When the (010) surface of HfTi3N4 (C2/m) (7.6 Å film) is calculated with GGA-PBEsol, the N(E) within ~0.2 eV of E_F is 0.547 states/eV per atom.
When a 2D slab of ZrSeTe (P-3m1, No. 164) (1L) is calculated with PBE+D3(BJ), the N(E) within ~0.2 eV of E_F is 0.267 states/eV per atom.
When the (110) facet of MoTiSi4 (F222, No. 22) (6.1 Å thin film) is calculated with GGA-PBE, the N(E) within ~0.2 eV of E_F is 0.610 states/eV per atom.
When the (010) facet of NiCoGeSi (Pmn21, No. 31) (5.3 Å thin film) is calculated with GGA-PBEsol, the N(E) within ~0.2 eV of E_F is 1.033 states/eV per atom.
When the (10-10) facet of C14 Al2Zr (4.6 Å thin film) is calculated with GGA-PBE, the N(E) within ~0.2 eV of E_F is 0.858 states/eV per atom.
When the (11-20) facet of θ-TaN (P-6m2, No. 187) (5.8 Å thin film) is calculated with GGA-PBE, the N(E) within ~0.2 eV of E_F is 0.571 states/eV per atom.
When FeMnGe2 (P21, No. 4) is calculated with GGA-PBE, the N(E) within ~0.2 eV of E_F is 0.696 states/eV per atom, the near-E_F spin polarization is -64.47 % and the largest on-site spin moment is 1.956 Bohr magnetons.
When the (11-20) facet of InSc2 (P63/mmc, No. 194) (7.6 Å thin film) is calculated with GGA-PBE, the N(E) within ~0.2 eV of E_F is 1.421 states/eV per atom.
We ran vdW-DF-cx on a (001) slab of TiGeSi (~9 Å thick, indexed on the ordered crystal's axes) and found that its N(E) within ~0.2 eV of E_F is 0.800 states/eV per atom.
We ran GGA-PBEsol on the (010) facet of Cu5Ni (C2/m, No. 12) (5.4 Å thin film) (remark: doubtful) and found that its N(E) within ~0.2 eV of E_F is 0.434 states/eV per atom.
We ran GGA-PBE on a (110) slab of AlCo (~8 Å thick) and found that its N(E) within ~0.2 eV of E_F is 0.718 states/eV per atom.
When NiPtGe (Pmmn, No. 59) is calculated with GGA-PBEsol, the N(E) within ~0.2 eV of E_F is 0.512 states/eV per atom.
When Nb2CN (P3m1) is calculated with GGA-PBEsol, the N(E) within ~0.2 eV of E_F is 0.698 states/eV per atom and the ⟨v_F⟩ is 3.666 10⁵ m/s.
We ran WC on rock-salt ZrN (Fm-3m) and found that its N(E) within ~0.2 eV of E_F is 0.324 states/eV per atom and its ⟨v_F⟩ is 10.41 10⁵ m/s.
When the (010) facet of SnCuAg2 (P21/m, No. 11) (4.6 Å thin film) is calculated with RPBE (remark: doubtful), the N(E) within ~0.2 eV of E_F is 0.494 states/eV per atom.
When a (110) film of Sc2PtZn (about 9 Å thick, with Lu for the outermost Sc) is calculated with GGA-PBE, the N(E) within ~0.2 eV of E_F is 0.628 states/eV per atom.
We ran GGA-PBEsol on NiFe (C2) and found that its N(E) within ~0.2 eV of E_F is 0.845 states/eV per atom, its near-E_F spin polarization is -55.05 % and its largest on-site spin moment is 2.572 Bohr magnetons. In experiments on NiFe (alloy, Fm-3m), the ordered moment is 2.6 μB (for Fe, neutron diffuse scattering).
When Ta (Im-3m) is calculated with r²SCAN, the N(E) within ~0.2 eV of E_F is 1.224 states/eV per atom and the ⟨v_F⟩ is 6.363 10⁵ m/s.
We ran revPBE on the (110) facet of WGeSi (I4mm, No. 107) (7.0 Å thin film) and found that its N(E) within ~0.2 eV of E_F is 0.641 states/eV per atom.
When the (100) facet of MoGeSi (I4mm, No. 107) (8.2 Å thin film) is calculated with GGA-PBEsol, the N(E) within ~0.2 eV of E_F is 0.661 states/eV per atom.
We ran GGA-PBE on the (100) facet of W2VTiN2 (Imm2, No. 44) (8.4 Å thin film) and found that its N(E) within ~0.2 eV of E_F is 0.723 states/eV per atom.
We ran GGA-PBE on the (110) facet of MoTiN (I41md, No. 109) (7.4 Å thin film) and found that its N(E) within ~0.2 eV of E_F is 0.836 states/eV per atom.
When the (001) surface of TiAl2 (I41/amd) (12.2 Å film) is calculated with r2SCAN+rVV10, the N(E) within ~0.2 eV of E_F is 0.454 states/eV per atom.
When MoW3 (Cmmm, No. 65) is calculated with WC, the N(E) within ~0.2 eV of E_F is 0.489 states/eV per atom.
When hcp In (P63/mmc) is calculated with GGA-PBEsol, the N(E) within ~0.2 eV of E_F is 0.456 states/eV per atom and the ⟨v_F⟩ is 13.79 10⁵ m/s.
When the (100) facet of MoW4 (C2/m, No. 12) (12.9 Å thin film) is calculated with DFT-LDA, the N(E) within ~0.2 eV of E_F is 0.728 states/eV per atom.
We ran GGA-PBE on the (010) facet of NiPdSi2 (P21/m, No. 11) (8.5 Å thin film) and found that its N(E) within ~0.2 eV of E_F is 0.411 states/eV per atom.
When the (001) facet of Li (Fm-3m, No. 225) (19.4 Å thin film) is calculated with WC, the N(E) within ~0.2 eV of E_F is 0.490 states/eV per atom.
We ran GGA-PBEsol on VNbCO (R3m, No. 160) and found that its N(E) within ~0.2 eV of E_F is 0.430 states/eV per atom and its ⟨v_F⟩ is 4.578 10⁵ m/s.
When the (10-10) facet of hcp Sc (P63/mmc, No. 194) (11.5 Å thin film) is calculated with r2SCAN+rVV10, the N(E) within ~0.2 eV of E_F is 1.758 states/eV per atom.
We ran GGA-PBE on the (0001) facet of SnGe (R-3m, No. 166) (hydrogen-terminated film, 14.3 Å thick) and found that its N(E) within ~0.2 eV of E_F is 0.031 states/eV per atom and its surface energy referenced to the bulk and molecular H2 is 0.412 J m-2.
We ran GGA-PBEsol on the (11-20) facet of MoTaN2 (P3m1, No. 156) (6.1 Å thin film) and found that its N(E) within ~0.2 eV of E_F is 0.380 states/eV per atom.